First-principles data

Crystal	Symmetry	Functional	Remark	Total magnetic moment per atom [μB per atom]	measured
cerium dialuminide	Fd-3m	r2SCAN+rVV10	-	0.35	-
EuKPSe4	P21/m	rev-vdW-DF2	-	0.99	-
perovskite KNiF3	Pm-3m	r2SCAN+D3	in its own antiferromagnetic order	0.00	-
CdCl2-type manganese(II) chloride	-	r2SCAN meta-GGA	in its own antiferromagnetic order	0.00	-
CuFeSe2	P-42m	RPBE	in its own antiferromagnetic order	0.00	-
α-manganese sulfate	-	revTPSS	in its own antiferromagnetic order	0.00	-
Rh3Th	Pm-3m	HSE06 hybrid DFT	-	0.00	-
Ca2CuO3	Immm	vdW-DF2	in its own antiferromagnetic order	0.00	-
tetragonal diiron boride	I4/mcm	r2SCANh	-	1.64	saturation moment per atom = 1.27 μB (extrapolated to 0 K)
KV4O10	Cmcm	r2SCAN+rVV10	in its own antiferromagnetic order	0.00	-
Fe2P-type dinickel phosphide	-	BEEF-vdW	-	0.00	-
ilmenite nickel titanate	R-3	PBE+U	in its own antiferromagnetic order	0.00	saturation moment per atom = 0.446 μB (in a saturating field, 1.5 K, pulsed-field magnetisation)
alpha-VIr	Cmmm	revPBE+D3	-	0.00	-
LaNi12B6	Cmc21	optB86b-vdW	-	0.00	-
AgTlSe2	P-31m	BEEF-vdW	-	0.00	-
orthorhombic terbium manganite	-	r2SCAN+U	4f moments left out	0.80	-